Task: estimate the r²SCAN+D3(BJ) result for a two-dimensional crystal of Sn2SeS3.
Answer: EA 5.2 eV

Task: estimate the GGA-PBEsol result for the (001) surface of rutile GeO2 (P42/mnm) (7.2 Å film).
Answer: EA 6.5 eV

Q: What does HSE give for the tetragonal Hg5Se4Te(100) surface (I-4m2) (4.4 Å film)?
A: The EA is 3.9 eV.

Q: What does GGA-PBEsol give for the wurtzite CdS(10-10) surface (P63mc) (10.7 Å film)?
A: The EA is 4.5 eV.
As measured, CdS (P63mc) has an electron affinity of 4.5 eV (approximate value).

Q: What does LAK give for the trirutile Bi2MgO6(100) surface (9.7 Å film)?
A: The EA is 7.2 eV.

Q: What does HSE06@PBE give for a sheet of PbO (Pmn21) (4 layers)?
A: The EA is 2.7 eV.

Q: What does HSE06@PBE give for the tetragonal Zn2CdTe3(100) surface (I-4m2) (11.0 Å film)?
A: The EA is 3.3 eV.

Q: What does SCAN give for the tetragonal ZnBeSe2(110) surface (I-42d) (9.7 Å film)?
A: The EA is 3.3 eV.

Q: What does WC give for a two-dimensional crystal of orthorhombic GeSe (2 layers)?
A: The EA is 3.6 eV.
Measurements on GeSe (Pnma) find an electron affinity of 4.27 eV (ionisation energy less the band gap).

Q: What does r²SCAN+D3(BJ)-ATM give for the orthorhombic Hf3ZrO8(100) surface (Cmmm) (6.8 Å film)?
A: The EA is 3.2 eV.

Task: estimate the GGA-PBEsol result for the trigonal LuYO3(11-20) surface (P3m1) (7.2 Å film).
Answer: EA 1.7 eV

Task: estimate the GGA-PBEsol result for a (11-20)-cut slab of AlBAs2 (about 9 Å thick ({110} on the underlying cubic axes)).
Answer: EA 4.6 eV